Computed values

HSE06 predicts that In substituting for Al (site 3 of 4) in Ga3Al4As2Sb5 in P1 (1 in 8) has a calculated maximum gap around the Fermi energy of 1.133 eV and a calculated HOMO-LUMO energy gap ΔEHL of 1.133 eV. RS-DDH predicts that Rb5NaO2Te in P4/mmm has a calculated maximum gap around the Fermi energy of 2.641 eV and a calculated HOMO-LUMO energy gap ΔEHL of 2.641 eV. r2SCAN+D3(BJ) predicts that In₅Ga₃Te₃Se₅ in P1, No. 1 has a calculated maximum gap around the Fermi energy of 0.701 eV and a calculated HOMO-LUMO energy gap ΔEHL of 0.701 eV. HSE06 gives the point defect Bi_Hg in SrHgO₂ in R3̄m, No. 166 (1-in-7 replacement) a calculated maximum gap around the Fermi energy of 1.678 eV, a calculated HOMO-LUMO energy gap ΔEHL of 1.258 eV, a net spin magnetisation per cell of 1 Bohr magnetons and a maximum site-projected spin moment of 0.302 Bohr magnetons. mBEEF predicts that In4Al3P6As in R3m has a calculated maximum gap around the Fermi energy of 1.691 eV and a calculated HOMO-LUMO energy gap ΔEHL of 1.691 eV. PBEsol+D3(BJ) gives NaSr2LaS4 in P2/m a calculated maximum gap around the Fermi energy of 1.672 eV and a calculated HOMO-LUMO energy gap ΔEHL of 1.672 eV. WC gives Ge₇Si₅ in Pm, No. 6 a calculated maximum gap around the Fermi energy of 0.413 eV and a calculated HOMO-LUMO energy gap ΔEHL of 0.413 eV. HISS predicts that the neutral point defect V_O (site 3 of 3) in gamma-potassium carbonate (supercell of 24 atoms) has a calculated maximum gap around the Fermi energy of 4.679 eV and a calculated HOMO-LUMO energy gap ΔEHL of 4.679 eV. LDA predicts that Ge substituting for Bi (site 3 of 4) in ScBi4SbTe9 in Cm (1 in 12) has a calculated maximum gap around the Fermi energy of 0.643 eV and a calculated HOMO-LUMO energy gap ΔEHL of 0.000 eV. HISS predicts that Br substituting for Cl (site 2 of 2) in Rb4AuICl2 in P2/m (1 in 8) has a calculated maximum gap around the Fermi energy of 3.808 eV and a calculated HOMO-LUMO energy gap ΔEHL of 3.808 eV. PBE0 gives the point defect Zr_Ti (site 2 of 3) in sodium hexatitanate in P1̄, No. 2 (1-in-12 replacement) a calculated maximum gap around the Fermi energy of 5.389 eV and a calculated HOMO-LUMO energy gap ΔEHL of 5.389 eV. In the lab, undoped Na2Ti6O13 (C2/m) shows a band gap of 3.5 eV (powder). HSE06 predicts that In2Ga2SnO8 in P-1 (remark: doubtful: it relaxed to a cell whose proportions differ from the given one's by over 8%) has a calculated maximum gap around the Fermi energy of 3.052 eV and a calculated HOMO-LUMO energy gap ΔEHL of 3.052 eV. PBEsol0 gives the neutral point defect V_Cd in Cd₂HgO₃ in Cm, No. 8 (supercell of 30 atoms) (remark: doubtful) a calculated maximum gap around the Fermi energy of 1.229 eV. PBEsol predicts that MgGeSn₂O₆ in R3, No. 146 has a calculated maximum gap around the Fermi energy of 1.862 eV and a calculated HOMO-LUMO energy gap ΔEHL of 1.862 eV. HISS gives AgAlO2 in Pna21 a calculated maximum gap around the Fermi energy of 3.249 eV and a calculated HOMO-LUMO energy gap ΔEHL of 3.249 eV. Experiment gives AgAlO2 (Pna21) a band gap of 2.83 eV. HSE06 gives In₅Al₃P₅As₃ in P3m1, No. 156 a calculated maximum gap around the Fermi energy of 1.456 eV and a calculated HOMO-LUMO energy gap ΔEHL of 1.456 eV.